Computed values

Compound  Space group  System  Method  Remark  Result  experimental value
MgAl2Si2  P-3m1  -  optB86b-vdW  -  formation energy per atom -0.03 eV per atom  -
BaPtTeO6  P312  -  Boltzmann equation in r2SCAN  -  ratio of coherence conductivity κ_c to total lattice thermal conductivity κ_L at 300 K (BTE with the r2SCAN functional) 1.64 %; lattice thermal conductivity anisotropy ratio κ_max/κ_min at 300 K (BTE, r2SCAN) 2.50; κ_lat along the lowest-conductivity axis (T = 300 K, BTE, r²SCAN) 4.18 W/m-K; average phonon linewidth-to-frequency ratio at 300 K from the Boltzmann transport equation with r2SCAN 0.77 %; r²SCAN-calculated mean κ_ph at 300 K 8.36 W/m-K  -
CsGeB3O7  Pna21  -  DFT (r2SCAN)  -  atomic volume 13.8 Å³/atom  volume 13.69 Å³/atom (293 K, diffraction)
AgSnSe2  R-3m  -  Ziman's formula (on r2SCAN's electron-phonon coupling, with PBEsol's spin-orbit correction)  -  relative increase in electron-phonon resistivity with temperature at 300 K in r²SCAN (spin-orbit correction included, if any) 0.343 % per K  -
Ir3Sn5  P21/c  -  DFT (r2SCAN)  -  B_0 121 GPa  -
Sc2Pt4GaGe  P4/mmm  -  DFT (r2SCAN)  -  shear modulus 35 GPa; Young's modulus (Y) 99 GPa  -
MgHg2Te3  Imm2  -  DFT (r2SCAN)  -  atomic volume 34.9 Å³/atom  -
HfO2  Pca21  -  PBE0  -  theoretical smallest direct band-gap energy E_g,dir 7.11 eV; theoretical SOC-corrected band gap 6.81 eV; D_calc 10.46 g/cc; formation energy ΔE_cp relative to the most competing phases 23 meV atom⁻¹  HfO2 (phase not stated): smallest direct gap 5.9 eV, band gap 5.8 eV (approximate), density 10.108 g/cm³ (X-ray diffraction)
KBa4O5  Immm  -  DFT (PBEsol)  -  atomic volume 20.2 Å³/atom  -
Sr3AlO4F  I4/mcm  -  hybrid DFT (HSE06)  -  atomic volume 14.2 Å³/atom  -
CrTi3Te6  R-3  -  DFT (r2SCAN)  -  D_calc 6.09 g/cc; formation energy ΔE_cp relative to the most competing phases 12 meV atom⁻¹; crystal binding energy relative to isolated atoms 3.87 eV per atom; DOS at E_F 0.57 per eV per atom  -
Sc7Al3  Cmmm  -  DFT (r2SCAN)  -  D_calc 3.07 g/cc; formation energy ΔE_cp relative to the most competing phases 67 meV atom⁻¹; crystal binding energy relative to isolated atoms 4.17 eV per atom; DOS at E_F 0.74 per eV per atom  -
hexagonal Laves phase MoBe2  -  -  r2SCAN+rVV10  -  current spin polarization P (majority minus minority) 0.00 %; rms Fermi velocity 4.08 10⁵ m/s; minimum plasma frequency over all directions 3.34 eV; ρλ product 15.5 10⁻¹⁶ Ω m²; product of bulk resistivity and mean free path along the most favourable axis 11.3 10⁻¹⁶ Ω m²; worst-axis ρλ product 18.9 10⁻¹⁶ Ω m²  -
Na7BiO6  R3  -  r2SCANh  -  theoretical bandgap 2.68 eV  -
Co4InAs3  Imm2  -  r2SCAN+rVV10  -  largest local moment 0.57 μ_B; saturation magnetisation μ_0M_s 0.03 T; magnitude of the spin polarization at the Fermi level 19 %  -
Nd2Cu2Cd  Cmmm  wavelength: 633, thickness: 10  PBEsol, for the best-conducting or the mean polarisation  above a zero of ε1 at 4.08 eV that is too damped to count  lowest plasmon energy for the electric field along the most conductive direction or averaged over directions 11.95 eV  -